compound  symmetry  system  measured  theory  remark  result
Rb3Cl2Br  P-6m2, No. 187  +1.2% uniaxial strain along [0001]  -  DFT (PBE)  -  mean lateral strain ε_lat -0.309 %
Fe5Co3Pt2  P4/mmm, No. 123  -  -  WC  -  electronic density of states near the Fermi level (within about 0.2 eV) 0.710 states/eV per atom; electron spin polarization in an energy window around EF -49.98 %; maximum local spin moment 2.798 Bohr magnetons
Zn2PbTe3  P3m1, No. 156  -  -  HSE06@PBE  -  computed electronic band gap 1.36 eV
Zn2Ta2O7  Fd-3m  -  -  DFT-LDA  -  computed direct band gap 1.812 eV
Ti2Co2GeSi  P-6, No. 174  -  -  SCAN  -  electronic density of states near the Fermi level (within about 0.4 eV) 0.670 states/eV per atom
ordered Mg0.5Zn0.5O  P3m1, No. 156  P3m1 order with 33% unlike pairs  -  r2SCAN meta-GGA  -  cell volume per atom 11.8 Å3/atom
BaFe2S4  P6_322, No. 182  +2% uniaxial strain along [11-20]  -  DFT (PBEsol)  -  lattice constant c 10.93 Å; ρ 3.613 g/cm3; average nearest-neighbour interatomic distance 2.323 Å; smallest first-neighbour distance of barium 3.311 Å; longest Ba bond length in the first coordination shell 3.521 Å; mean lateral strain ε_lat -0.562 %
WCrTe4  P-6m2  +1.2% biaxial strain in the (0001) plane  -  rev-vdW-DF2  -  electronic density of states near the Fermi level (within about 0.2 eV) 0.393 states/eV per atom; electron spin polarization in an energy window around EF 74.49 %; maximum local spin moment 2.358 Bohr magnetons; E_strain 2.375 meV per atom; average in-plane stress (tensile positive) 1.186 GPa
ScTaO4 (scandium tantalate)  P-4m2, No. 115  -  -  MACE-MPA-0+D3(BJ) (machine-learned potential)  -  lowest Γ-point phonon frequency excluding acoustic modes (imaginary reported as negative) -104.0 cm⁻¹
ordered Si2.5Ge0.5P4  Pm, No. 6  -  -  DFT (PBE)  -  ρ 2.641 g/cm3; average nearest-neighbour interatomic distance 2.254 Å; unit cell dimension a 9.608 Å; lattice parameter b 3.606 Å; lattice constant c 9.631 Å; conventional unit-cell parameter β 119.7 degrees
ZnSiCl6  P3, No. 143  -  -  r2SCAN meta-GGA  -  ΔHf -1.10 eV atom⁻¹
ErNi4Ag  F-43m, No. 216  -1% biaxial strain in the (001) plane  -  r2SCAN meta-GGA  doubtful  electronic density of states near the Fermi level (within about 0.2 eV) 0.772 states/eV per atom; electron spin polarization in an energy window around EF -57.46 %; E_strain 2.282 meV per atom
PdCu5  C2/m, No. 12  -0.8% biaxial strain in the (010) plane  -  DFT (PBE)  -  longest Pd bond length in the first coordination shell 2.704 Å; strain along the (010) plane normal 0.811 %
V2SSe3  P3m1  -  -  DFT (PBE)  -  electronic density of states near the Fermi level (within about 0.2 eV) 0.416 states/eV per atom; electron spin polarization in an energy window around EF -26.83 %; maximum local spin moment 0.782 Bohr magnetons
Al2Cu  P4/mmm, No. 123  -  Al2Cu (I4/mcm): volume = 14.96 Å³/atom (diffraction)  EAM (force field)  -  cell volume per atom 17.3 Å3/atom
HfFe6Ga6  Immm  +3% biaxial strain in the (001) plane  -  PET-OMat-S (machine-learned potential)  -  cell volume per atom 14.4 Å3/atom
AgGaSeTe  Cc, No. 9  -  -  GW (G0W0@PBE)  -  computed direct band gap 0.877 eV
InAl3SbAs3  R3m, No. 160  -  -  optB88-vdW  doubtful: it includes the strain energy of another functional's geometry  ΔHf -0.41 eV atom⁻¹
NbWSe3Te  P3m1, No. 156  +2% biaxial strain in the (0001) plane  -  rev-vdW-DF2  -  unit cell dimension a 3.504 Å; lattice constant c 12.99 Å; ρ 7.707 g/cm3; average nearest-neighbour interatomic distance 2.624 Å; smallest first-neighbour distance of tellurium 2.744 Å; longest Te bond length in the first coordination shell 2.744 Å
TiSi5N8  I-4, No. 82  -  -  GFN1-xTB (tight binding)  -  computed electronic band gap 1.29 eV
BaCd2P2  P-3m1, No. 164  +1.6% biaxial strain in the (0001) plane  unstrained BaCd2P2 (P-3m1): band gap = 1.51 eV (extrapolated with Varshni's formula, for 0 K, by photoluminescence)  GW (G0W0@PBE)  -  computed electronic band gap 1.00 eV
Ba2LaSbO6  C2/m, No. 12  -  -  MACE-MPA-0+D3(BJ) (machine-learned potential)  -  ΔHf -2.88 eV atom⁻¹
MoSSe  P-3m1  -  -  PBE+D3(BJ)  -  cell volume per atom 18.5 Å3/atom
La3Sn  Pm-3m, No. 221  -  -  DFT (PBEsol)  -  lowest Γ-point phonon frequency excluding acoustic modes (imaginary reported as negative) 86.95 cm⁻¹